First-principles data

We ran r2SCAN+D4 on brucite-type cadmium hydroxide and found that its calculated band gap is 2.31 eV. In the lab, Cd(OH)2 (P-3m1) shows a band gap of 4.45 eV (nanostructure, 40 nm, optical absorption).